DFT results

With DFT (PBEsol), we obtain for cubic dirubidium hexafluoromanganate (+1.6% isotropic strain within the (111) plane) a magnetic moment per atom of 0.33 Bohr magnetons per atom.
Calculations on Fe4RbCsAs4 (C2/m) (alternating spin-up and spin-down (110) planes) with DFT (PBEsol) yield a magnetic moment per atom of 0.00 Bohr magnetons per atom.
With rSCAN, we obtain for Ni2Ir3CoSi3 (P3m1) a magnetic moment per atom of 0.25 Bohr magnetons per atom.
With DFT (PBEsol), we obtain for Zn2AuMn (P4/mmm) a magnetic moment per atom of 0.66 Bohr magnetons per atom.
Calculations on Co4GdB4 (P42/nmc) (+2.4% strain along [110], no Poisson relaxation) with DFT (PBE) yield a magnetic moment per atom of 0.81 Bohr magnetons per atom.
Calculations on CrLiAsI (P3m1) with PBEsol+U yield a magnetic moment per atom of 0.75 Bohr magnetons per atom.
With DFT-LDA, we obtain for Ni5Sc (P6/mmm) (+2.4% isotropic strain within the (10-10) plane) a magnetic moment per atom of 0.26 Bohr magnetons per atom.
With DFT (PBEsol), we obtain for VHfN2 (P4/mmm) (FM) a magnetic moment per atom of 0.21 Bohr magnetons per atom.
With r²SCAN+rVV10, we obtain for ErTlTe2 (R-3m) a magnetic moment per atom of 0.73 Bohr magnetons per atom.
Experimentally, SrCoO3 (Pm-3m) has a saturation moment per atom of 0.5 μB (cubic perovskite). Calculations on perovskite strontium cobaltate with DFT (PBE) yield a magnetic moment per atom of 0.48 Bohr magnetons per atom.
With DFT (r2SCAN), we obtain for Co3Cs2O4 (C2/c) a magnetic moment per atom of 0.00 Bohr magnetons per atom.
Calculations on monoclinic MnSb2S4 (C2/m) (+0.75% isotropic strain within the (001) plane) with DFT (r2SCAN) yield a magnetic moment per atom of 0.71 Bohr magnetons per atom.
With WC, we obtain for VH2 (Fm-3m) (on the lattice of TiH2) a magnetic moment per atom of 0.00 Bohr magnetons per atom.
Calculations on MoCo (Pm-3m) with DFT (PBE) yield a magnetic moment per atom of 1.07 Bohr magnetons per atom.
Calculations on La2TiGaO6 (P4/mmm) (at 15 GPa) with r²SCAN+D3(BJ)-ATM yield a magnetic moment per atom of 0.07 Bohr magnetons per atom.
With DFT (PBE), we obtain for Ni3Cu (I4/mmm) (-1.5% uniaxial strain along [110]) a magnetic moment per atom of 0.39 Bohr magnetons per atom.